ferroelectric LiTaO$_{3}$
functional: SevenNet-l3i5+D3(BJ) (machine-learned potential)
volume: 11 Å^3/atom
lab value: volume 10.57 Å³/atom (293 K, diffraction)

Na4SnO4 in P-1
functional: GGA-PBE
volume: 16 Å^3/atom
lab value: volume 15.05 Å³/atom (293 K, diffraction)